Calculated properties

Calculations on ordered AgTa0.5Nb0.5O3 [R3] (-2% biaxial strain in the (0001) plane) with HSE06@PBE yield a computed band-gap energy of 3.38 eV.
Calculations on Pb2TiSnO6 [Fm-3m] (+2% uniaxial strain along [110], other dimensions held) with DFT (PBE) yield a computed smallest valence-to-conduction band gap at the same k-point of 2.407 eV.
With GFN1-xTB (tight binding), we obtain for ordered In0.5Ga0.5N [P-4m2] (-2% biaxial strain in the (001) plane) a cell volume per atom of 14.6 A^3/atom.
Calculations on Li2FeTe2 [P-4m2] (-1% biaxial strain in the (001) plane) with DFT (PBE) (remark: not the ground state) yield a computed band-gap energy of 0.00 eV.
Calculations on TiNb3Ru8Al4 [R-3m] (-1.2% biaxial strain in the (0001) plane) with PET-OMat-S (machine-learned potential) yield a cell volume per atom of 14.5 A^3/atom.
With SCAN, we obtain for CeRh2P2 [P4/nmm] an average DOS within approximately ±0.2 eV of the Fermi level of 0.755 states/eV per atom.
Calculations on Ti3AlC2 [P63/mmc] with DFT (PBE) yield a cell length a of 3.079 Å, a c of 18.66 Å, a crystal density of 4.218 g/cm3, an average nearest-neighbor distance of 2.235 Å, a d_min(C–first shell) of 2.077 Å and a longest C–neighbour distance in the first coordination sphere of 2.199 Å. In experiments on it, a = 3.07 Å (powder, X-ray diffraction) and the density is 4.21 g/cm³.
Calculations on GaBSb2 [P3m1] with PET-OMAD-S (machine-learned potential) yield a K_0 of 68 GPa.